Measurements on GdAg2 (I4/mmm) find a volume of 21.84 Å³/atom (diffraction).
Q: What does revPBE+D3 give for GdAg2 (I4/mmm, no. 139)?
A: The mean atomic volume is 20.8 Å³/atom.

In experiments on LiCaAlF6 (P-31c), a = 5, c = 9.65 Å (single crystal).
Q: What does RPBE give for lithium calcium hexafluoroaluminate (LiCAF)?
A: The unit-cell parameter a is 5.172 Å and the cell length c is 9.905 Å.

Q: What does MS2 give for LaIr3 (R-3m, no. 166)?
A: The mean atomic volume is 18.1 Å³/atom.

In experiments on BeAl2O4 (Pnma), a = 9.396, b = 5.471, c = 4.424 Å (298 K, diffraction, on the paper's own axes).
Task: estimate the r²SCAN+D4 result for olivine-type beryllium aluminum oxide.
Answer: unit-cell parameter a 9.378 Å, length of lattice vector b 5.459 Å and cell length c 4.412 Å

Q: What does BLYP give for BaV6O11 (P6_3/mmc, no. 194)?
A: The K0 is 171 GPa.

Measurements on Pd2Ga (Pnma) find a formation enthalpy of -193.2 kJ/mol (powder, direct synthesis calorimetry).
Task: estimate the PBE+D3 result for Pd2Ga (Pnma).
Answer: ΔEf -0.66 eV atom⁻¹

As measured, Cs3Sb2I9 (P-3m1) has a = 8.435, c = 10.39 Å (diffraction).
Q: What does r²SCAN+rVV10 give for Cs3Sb2I9 (P-3m1)?
A: The unit-cell parameter a is 8.390 Å and the cell length c is 10.364 Å.

Task: estimate the r²SCAN+D3 result for Heusler Ru2MnSi (Fm-3m, no. 225).
Answer: Mn spin moment 3.26 μ_B